{"compound": "Zr3TiWSi3", "space_group": "P-6c2", "system": "neutral Ti-on-W antisite, 32-atom cell, from the pure elements", "method": "r²SCAN", "formation energy [eV]": -1.12}
{"compound": "(110)-oriented Ti2Cr2C3 surface", "space_group": "C2/m", "system": "11.3 Å thick film", "method": "PBEsol", "surface energy [J/m²]": 3.23}
{"compound": "Zr4Bi3", "space_group": "I-43d", "system": "neutral vacancy on the Bi sublattice (VBi), calculated in a cell of 28 atoms", "method": "r²SCAN", "density of states within about 0.4 eV of the Fermi level [states/eV per atom]": 0.738}
{"compound": "Li2ZnHfS4", "space_group": "P-42m", "method": "PBEsol", "elastic constant C44 [GPa]": 16.46, "highest zone-centre vibration of the computed cell [cm⁻¹]": 373.6, "Poisson's ratio (Hill average)": 0.353, "longitudinal speed of sound in a polycrystal [km/s]": 4.053, "transverse speed of sound in a polycrystal [km/s]": 1.929, "elastic Debye temperature [K]": 234.4}
{"compound": "PdF4", "space_group": "Fdd2", "system": "(100) surface, 11.5 Å film", "method": "HSE06", "computed band gap [eV]": 1.59}
{"compound": "Fe3Pt13", "space_group": "Amm2", "system": "neutral Pt vacancy (site 1 of 7), 32-atom cell", "method": "PBEsol", "mean outward shift of the defect site's first shell of neighbours [Å]": -0.049, "largest shift of a host atom [Å]": 0.076}
{"compound": "MgHfPt2Sb2", "space_group": "Fdd2", "system": "neutral Hf vacancy, 24-atom cell, from the pure elements", "method": "r²SCAN", "formation energy [eV]": 3.32}
{"compound": "CoNiAgCu", "space_group": "Pmm2", "system": "Cd-on-Ag substitution (CdAg), 1 out of 8", "method": "PBEsol+DMFT", "largest lasting moment of a d shell in the paramagnet [μB]": 1.462, "largest instantaneous moment of a d shell [μB]": 1.796}
{"compound": "(100)-oriented EuRhSi3 surface", "space_group": "I4mm", "system": "6.2 Å thick film", "method": "HSE06", "remark": "doubtful: it includes the strain energy of another functional's geometry", "surface energy [J/m²]": 1.11}
{"compound": "(001)-oriented Zr2N surface", "space_group": "I4_1/amd", "system": "9.5 Å thick film", "method": "PBEsol", "density of states within about 0.2 eV of the Fermi level [states/eV per atom]": 0.494}
{"compound": "KCdN3O6", "space_group": "R3", "system": "neutral N vacancy, 33-atom cell", "method": "r²SCAN", "computed widest gap near the Fermi level [eV]": 1.206, "computed gap between filled and empty levels [eV]": 1.206}
{"compound": "(100)-oriented Sr2Pd2Ag surface", "space_group": "P4/mbm", "system": "7.4 Å thick film", "method": "TM", "remark": "doubtful: it includes the strain energy of another functional's geometry", "surface energy [J/m²]": 0.90}
{"compound": "(0001)-oriented Cs2TaBr6 surface", "space_group": "P-3m1", "system": "6.3 Å thick film", "method": "PBEsol", "surface energy [J/m²]": 0.04}
{"compound": "ordered AlP0.375As0.5Sb0.125", "space_group": "Pm", "system": "neutral Al antisite on the Sb site (AlSb), 64 atoms per supercell, pure elements as reference", "method": "MACE-MPA-0+D3(BJ) (machine-learned potential)", "formation energy [eV]": 1.70}
{"compound": "Nb13Au3", "space_group": "Amm2", "system": "neutral Au antisite on the Nb site (AuNb) (site 2 of 7), calculated in a cell of 32 atoms", "method": "PBEsol", "density of states within about 0.4 eV of the Fermi level [states/eV per atom]": 0.846}
{"compound": "Sr2IrN2", "space_group": "I4/mmm", "system": "neutral vacancy on the N sublattice (VN), calculated in a cell of 25 atoms", "method": "HSE06", "density of states within about 0.4 eV of the Fermi level [states/eV per atom]": 0.478}
{"compound": "γ-silicon nitride", "system": "Mg-on-Si substitution (MgSi) (6-fold site), dopant: Mg, 4.17%", "method": "r²SCAN", "lattice constant a [Å]": 7.761, "mean distance from the doped site to its 6 nearest neighbours [Å]": 2.042, "change in volume per atom [%]": 1.204}
{"compound": "ScCu4P2", "space_group": "P42/mnm", "system": "neutral Sc vacancy, 28-atom cell, from the pure elements", "method": "PET-OMat-S (machine-learned potential)", "formation energy [eV]": 3.14}
{"compound": "Rb2VBr6", "space_group": "Fm-3m", "system": "neutral Rb interstitial, 36-atom cell", "method": "PBEsol", "density of states within about 0.4 eV of the Fermi level [states/eV per atom]": 0.418, "spin polarisation near the Fermi level [%]": 99.67, "net spin moment of the cell [μB]": 5, "largest spin moment on one atom [μB]": 1.272}
{"compound": "RhAu8", "space_group": "I4/mmm", "method": "PET-OMat-S (machine-learned potential)", "lowest optical phonon at the zone centre (negative if imaginary) [cm⁻¹]": 63.87}
{"compound": "TiMoSiGe", "space_group": "Pmm2", "system": "Bi-on-Ge substitution (BiGe), 1 out of 8", "method": "r²SCAN", "substitution energy [eV]": 1.62}
{"compound": "BaPt2Cd4", "space_group": "P4_2/mnm", "method": "r²SCAN", "lattice constant a [Å]": 8.451, "lattice constant c [Å]": 4.451, "measured": "a = 8.372, c = 4.462 Å (293 K, diffraction)"}
{"compound": "MoWPt4Ni3", "space_group": "Cm", "method": "HSE06", "remark": "doubtful: it includes the strain energy of another functional's geometry", "formation energy [eV per atom]": -0.24}
{"compound": "BeCd2O3", "space_group": "Cmc21", "system": "(110) surface, 15.0 Å film", "method": "HSE06", "electron affinity [eV]": 4.38}
{"compound": "HgGeSe", "space_group": "P3m1", "system": "Ga-on-Hg substitution (GaHg), dopant: Ga, 25%", "method": "LDA", "density of states within about 0.4 eV of the Fermi level [states/eV per atom]": 0.292}
{"compound": "CdSnGeO5", "space_group": "C2/c", "system": "neutral Sn vacancy, 32-atom cell, from the pure elements", "method": "r²SCAN", "formation energy [eV]": 12.03}
{"compound": "(11-20)-oriented ULa2O6 surface", "space_group": "P-3m1", "system": "5.9 Å thick film", "method": "HSE06", "computed smallest direct gap [eV]": 3.630}
{"compound": "FeCoB2", "space_group": "Pmc21", "method": "OFR2", "density of states within about 0.4 eV of the Fermi level [states/eV per atom]": 0.574, "spin polarisation near the Fermi level [%]": -42.89, "largest spin moment on one atom [μB]": 1.147}
{"compound": "Li5CaZn5Sn", "space_group": "Cm", "method": "rVV10", "computed band gap [eV]": 0.00}
{"compound": "ordered Rb0.8K0.2I", "space_group": "I4/mmm", "method": "HSE06", "formation energy [eV per atom]": -1.71}
{"compound": "MgV2Cl6", "space_group": "C2/m", "method": "LC-ωPBE", "remark": "not the ground state", "computed widest gap near the Fermi level [eV]": 10.01, "computed gap between filled and empty levels [eV]": 10.01, "largest spin moment on one atom [μB]": 2.675}
{"compound": "NiRh2S4", "space_group": "I4_1/amd", "method": "MS-PBEl", "density of states within about 0.4 eV of the Fermi level [states/eV per atom]": 0.568}